Calculated properties

hexagonal TiZrS₂ (P6̄m2) | DFT-r2SCAN | modulus of rigidity: 97 GPa | Young modulus: 239 GPa
tetragonal Al₂Os₃ (I4/mmm) | DFT-r2SCAN | calculated E_gap: 0.0 eV
orthorhombic FeF₄ (Cmce) | r2SCAN+U | average volume per atom: 13 Å3/atom
trigonal Mo₂C (P3̄m1) | DFT-r2SCAN | magnetization M: 0.0 μB per atom
hexagonal SrLiCl₃ (P6₃/m) | G₀W₀@r2SCAN | G0W0-corrected r2SCAN minimum direct band gap: 8.44 eV | direct QP gap minus fundamental QP gap (G_0W_0 from r2SCAN): 0.00 eV
LuPaOs2 (Fm-3m), no spin | DFT-r2SCAN | average volume per atom: 20 Å3/atom
monoclinic ZrNa₂Se₃ (C2/m) | DFT-PBE | mass per unit volume: 4.22 g/cm^3 | cohesive energy per atom: 4.02 eV atom⁻¹
orthorhombic V₂AlBO₈ (P2₁2₁2₁), non-spin-polarized | DFT-r2SCAN | average volume per atom: 16 Å3/atom
monoclinic Ir₂HfTh (P2₁/m) | DFT-r2SCAN | magnetization M: 0.0 μB per atom
hexagonal BiK₃ (P6₃/mmc) | G₀W₀@r2SCAN (with r2SCAN's spin-orbit coupling added) | calculated minimum direct band gap (G0W0+SOC): 0.36 eV | smallest vertical gap minus band gap by single-shot GW including spin-orbit effects: 0.00 eV
CdSnSb2 (Pmc21) | r2SCAN+rVV10 | calculated E_gap: 0.0 eV
monoclinic Sr₂BC₃N₃ (P2₁/m) | DFT-r2SCAN | formation energy from the elements: -0.4 eV atom⁻¹
tetragonal CuAgRb₂F₆ (I4/mmm) | DFT-r2SCAN | magnetization M: 0.0 μB per atom
cubic ScCuK₂F₆ (Fm3̄m) | DFT-r2SCAN | average volume per atom: 15 Å3/atom
tetragonal GaSbO₄ (I4₁md) | DFT-HSE06 | calculated smallest valence-to-conduction band separation at the same k-point: 2.91 eV
Ca2Co2Si (Immm) | DFT-r2SCAN | magnetization M: 0.4 μB per atom
rock-salt SnSe (Fm-3m) | DFT-PBE | average volume per atom: 28 Å3/atom; vs measured: volume 27.27 Å³/atom (diffraction)
chalcopyrite GaLiTe₂ (I4̄2d) | DFT-r2SCAN | calculated E_gap: 2.1 eV; vs measured: band gap 2.31 eV (chalcopyrite)
Mn2BeB2 (P4/mbm) | DFT-r2SCAN | formation energy from the elements: -0.4 eV atom⁻¹
tetragonal ZrNTe (P4/nmm) | r2SCAN+rVV10 | calculated E_gap: 0.0 eV
monoclinic BeLiN (P2₁/c) | DFT-PBE | compression modulus: 93 GPa
orthorhombic PtPaGe (Pnma) | DFT-r2SCAN | average volume per atom: 20 Å3/atom
cubic AlWMn₂ (Fm3̄m) | DFT-r2SCAN | highest magnetic moment on any atom: 3.23 μB | J_s: 1.05 T | absolute DOS spin polarization at E_F: 4 % | lowest energy among non-FM spin configurations, referenced to FM: 26 meV per magnetic atom
cubic MgTlCl₃ (Pm3̄m) | r2SCAN+rVV10 | compression modulus: 41 GPa